Calculated properties

According to r2SCAN, Ta3Ru2Pt (space group Cmmm) has a volume of 16 Å³/atom.

At the r2SCAN level, Eu6UO12 (space group R-3) shows a volume of 15 Å³/atom.

At the r2SCAN level, RhNiY2 (space group No. 123) shows a volume of 20 Å³/atom.

At the r2SCAN+U level, rubinite (Ti2Ca3Si3O12) shows a volume of 11 Å³/atom.

At the r2SCAN level, PtGd (space group No. 62) shows a volume of 23 Å³/atom. In experiments on it, the volume is 22.25 Å³/atom (diffraction).

According to r2SCAN+rVV10, TeOF2 (space group No. 52) has a volume of 17 Å³/atom. In experiments on TeOF2 (P21), the volume is 15.07 Å³/atom (diffraction).

According to r2SCAN, NdVGe3 (space group P63/mmc) has a volume of 19 Å³/atom.

According to r2SCAN, Gd6C2O3N (space group C2/m) has a volume of 16 Å³/atom.

At the r2SCAN level, PaAc2N4 (space group No. 55) shows a volume of 18 Å³/atom.

According to r2SCAN+rVV10, K2HgBrCl3 (space group R-3m) has a volume of 33 Å³/atom.

At the r2SCAN level, ZnLa2 (space group No. 62) shows a volume of 29 Å³/atom.

According to r2SCAN, Au5PtSc6 (space group No. 71) has a volume of 19 Å³/atom.